First-principles data

Formula	Space group	Case	observed	Functional	Remark	Result
tetragonal FeMn₃Al₂	P4/mmm, no. 123	-	-	DFT (r2SCAN)	-	crystallographic density D_x 5.657 g/cm³; mean NN distance 2.578 Å; mean separation ⟨d⟩ between manganese and its 8 closest neighbors 2.595 Å
orthorhombic palladium diantimonide	Pnnm, no. 58	-	-	hybrid DFT (HSE06)	-	incompressibility 96 GPa
VMnGa2	F-43m	on the lattice of VMnAl2	-	DFT (LDA)	-	calculated energy gap 0.00 eV
rhombohedral SrAg₄Sb₂	R-3m, no. 166	+2% uniaxial strain along [11-20]	-	DFT (r2SCAN)	-	lowest zone-centre optic mode frequency (negative when imaginary) 38.25 cm^-1
AlGa2PO7	Cm	-	-	hybrid DFT (HSE06)	-	calculated energy gap 6.02 eV
ScNb4Cu	P4/mmm	-	-	vdW-DF2	doubtful: it includes the strain energy of another functional's geometry	enthalpy of formation 0.15 eV/atom
Ni6BSn2	Fm-3m	-	-	PET-OMat-S (machine-learned potential)	-	enthalpy of formation -0.24 eV/atom
Ca2AlN4	I4/mmm	-	-	hybrid DFT (HSE06)	-	calculated energy gap 0.00 eV
rhombohedral zinc silicon nitride	R-3m, no. 166	-0.5% uniaxial strain along [11-20]	-	DFT (LDA)	-	V/N 8.3 Å³ per atom
tetragonal MoPt₂	I4/mmm, no. 139	on the lattice of TaPt2	-	DFT (r2SCAN)	-	out-of-plane (c-axis) ρλ product 32.56 10⁻¹⁶ Ω m²
K2AgAuTe2	P-6m2	-	-	N12	-	incompressibility 27 GPa
alpha-PbO2-type calcium chloride	-	-	CaCl2 (Pnnm): volume = 28.09 Å³/atom (diffraction)	PET-OMAD-S (machine-learned potential)	-	V/N 27.0 Å³ per atom
tetragonal ordered Mg₀.₅Cd₀.₅Te	P-4m2, no. 115	+1.5% biaxial strain in the (001) plane	-	DFT (PBEsol)	-	total energy per atom referenced to zero strain 1.610 meV per atom; mean in-plane normal stress in the tension-positive convention 0.532 GPa
MgTiN2	I41/amd	-	-	DFT (LDA)	-	mean density of states in a window of roughly ±0.2 eV centred on E_F 0.030 states/eV per atom
trigonal Nb₂SnSSe₅	P3m1, no. 156	-	-	r²SCAN+D3(BJ)	-	enthalpy of formation -0.78 eV/atom
InBiS2	C2/m	at 2 GPa	-	DFT (r2SCAN)	-	mean density of states in a window of roughly ±0.4 eV centred on E_F 0.128 states/eV per atom; highest Γ-point phonon frequency of the simulation cell 342.4 cm^-1